Computed values

ScCu2 (I4/mmm); r2SCAN; cell volume per atom 14.9 A^3/atom
1T-TiSe2 (P-3m1); vdW-DF2; cell volume per atom 24.9 A^3/atom [experiment: volume 21.60 Å³/atom (diffraction)]
Ta4AlC3 (P63/mmc); optB88-vdW; cell volume per atom 12.9 A^3/atom [experiment: volume 12.64 Å³/atom (293 K, diffraction)]
gamma-Ni31Si12; B3LYP; cell volume per atom 11.1 A^3/atom [experiment: volume 11.01 Å³/atom (diffraction)]
orthorhombic GeSe; r2SCAN; cell volume per atom 24.8 A^3/atom [experiment: volume 22.57 Å³/atom (diffraction)]
Li2In2SiSe6 (Cc); rVV10; cell volume per atom 26.1 A^3/atom [experiment: volume 25.07 Å³/atom (296 K, diffraction)]
Mg2Cu (Fddd); PET-OMat (a learned potential that was trained on PBE), at its own relaxed structure and not DFT's; cell volume per atom 18.0 A^3/atom [experiment: volume 18.22 Å³/atom (diffraction)]
cubic CaZrO3 (Pm-3m); BEEF-vdW; cell volume per atom 14.3 A^3/atom [experiment: volume 12.99 Å³/atom (diffraction)]
B2 TlBr; vdW-DF3-opt2; cell volume per atom 31.0 A^3/atom [experiment: volume 31.52 Å³/atom (diffraction)]
LaV2Al20 (Fd-3m); r²SCAN+D3; cell volume per atom 16.2 A^3/atom [experiment: volume 16.99 Å³/atom (diffraction)]
B2 YRh; r²SCAN0; cell volume per atom 19.9 A^3/atom [experiment: volume 19.77 Å³/atom (diffraction)]
KTP-type RbTiO(PO4); r2SCAN; cell volume per atom 14.0 A^3/atom [experiment: volume 14.00 Å³/atom (diffraction)]
CsBi3Se5 (Pnma); PBEsol; cell volume per atom 32.1 A^3/atom [experiment: volume 32.86 Å³/atom (293 K, diffraction)]
K3NaSn3Se8 (P4/nbm); AM05; cell volume per atom 31.4 A^3/atom
monoclinic B2S3; PBEsol; cell volume per atom 20.7 A^3/atom [experiment: volume 20.04 Å³/atom (diffraction)]
Zn2Mo3O8 (P63mc); r²SCAN+D3; cell volume per atom 10.9 A^3/atom [experiment: volume 10.94 Å³/atom (diffraction)]
pyrite-type NiSe2; revPBE+D3 (remark: D3 may have made this false); cell volume per atom 16.4 A^3/atom [experiment: volume 17.65 Å³/atom (diffraction)]
Mo (Im-3m); r²SCAN0; cell volume per atom 15.4 A^3/atom [experiment: volume 15.57 Å³/atom (diffraction)]
CsCl-type HfRu; PBEsol; cell volume per atom 16.5 A^3/atom [experiment: volume 16.90 Å³/atom (diffraction)]
B2 IrAl (Pm-3m); revPBE+D3; cell volume per atom 13.1 A^3/atom
rhombohedral perovskite CsGeBr3; r2SCAN; cell volume per atom 36.7 A^3/atom
CsB3O5 (P212121); LDA; cell volume per atom 12.7 A^3/atom [experiment: volume 13.35 Å³/atom (diffraction)]
rocksalt EuO; optB86b-vdW; cell volume per atom 15.7 A^3/atom [experiment: volume 17.01 Å³/atom (diffraction)]
MnGa4 (Im-3m); MS2; cell volume per atom 17.0 A^3/atom